Compound, Space group, Case, Method, Result, lab value
HfSnS4, -, atomically thin sheet, DFT (PBE), lattice constant a 3.663 Å; lattice constant b 6.437 Å; mean distance to the nearest neighbour 2.565 Å; height between the outermost atoms 2.927 Å, -
Tl2CO3, C2/m, "(010) in-plane biaxial strain of +4.5%, no out-of-plane cell relaxation", mBJ, theoretical band gap 3.6 eV, -
SiC, P3m1, +1% [0001] uniaxial strain, PET-OMat-S (machine-learned potential), volume 11 Å³ per atom, "unstrained SiC (27-layer polytype, R3m): volume = 10.34 Å³/atom (diffraction)"
YAu2P2, I4/mmm, -, DFT (PBE), "density of states within about 0.2 eV of the Fermi level 0.418 states/eV per atom; Drude plasma energy (mean over directions) 5.497 eV; Drude plasma energy (in the basal plane) 4.004 eV; Drude plasma energy (along c) 7.653 eV; resistivity times mean free path, ρλ (mean over directions) 12.16 10⁻¹⁶ Ω m²; resistivity times mean free path, ρλ (in the basal plane) 20.66 10⁻¹⁶ Ω m²", -